Compound; Space group; Functional; Remark; Formation energy [eV atom⁻¹]; expt.
Sc3Pd2Pt intermetallic; P4/mmm; DFT (LDA); doubtful: it includes the strain energy of another functional's geometry; -1.00; -
strontium lead oxide (SrPbO3); C2/m; DFT (PBEsol); -; -1.74; SrPbO3 (Pnma): formation enthalpy -949.4 kJ/mol, or -1.968 eV/atom (powder, 298.15 K, isoperibol solution calorimetry in 6M HCl)
platinum boride (Pt2B); P63/mmc; MS-B86bl; -; -0.18; -
orthorhombic Ti3Sn; -; hybrid DFT (HSE06); -; -0.32; -
lanthanum zinc germanide (LaZnGe3); I-4m2; DFT (LDA); -; -0.29; -
Co1 Ir1 Nb2 Si4 Zr2; C222; DFT (PBEsol); -; -0.55; -
Ge1 Mg3 Se4; I-42m; DFT (PBEsol); -; -0.87; -
NaAlTe2; P-4m2; PET-MAD-S 1.6 (machine-learned potential); -; -0.81; -
yttrium gold arsenide (YAu5As); P4/mmm; vdW-DF3-opt2; doubtful: it includes the strain energy of another functional's geometry; -0.29; -
Hg2 S1 Se4 Te1 Zn4; Cm; PET-MAD-S 1.6 (machine-learned potential); -; -0.60; -
K6Zn3O; C2/m; MACE-MPA-0 (machine-learned potential); -; -0.25; -
gold copper gallium selenide (AuCuGa2Se4); I-4; DFT (r2SCAN); -; -0.47; -
TaIrAu intermetallic; Imm2; hybrid DFT (HSE06); -; -0.41; -
Ba2 Mg1 O6 Se1; Fm-3m; DFT (PBEsol); -; -2.19; -
Ge1 Si1 W1; Fdd2; DFT (PBEsol); -; -0.08; -
SrMgSn3 intermetallic; I-4m2; DFT (PBEsol); -; -0.36; -
scandium sodium selenide (ScNaSe2); R3m; hybrid DFT (HSE06); -; -1.71; -
SrLaO4; Cm; TM; doubtful: it includes the strain energy of another functional's geometry; -2.40; -
La3YSc4Sb4; I4mm; DFT (PBEsol); -; -0.90; -
Hf2S3Te; Pm; BEEF-vdW; -; -1.42; -
NbWMo3 intermetallic; Cmcm; DFT (r2SCAN); -; -0.09; -
calcium aluminum sulfide (CaAl2S4); Cccm; DFT (LDA); doubtful: it includes the strain energy of another functional's geometry; -1.53; -
K2 Pb1 S3 Se1 Th1; Pm; hybrid DFT (HSE06); -; -1.53; -
zinc scandium indium oxide (Zn2ScIn3O8); R-3m; DFT (r2SCAN); -; -2.10; -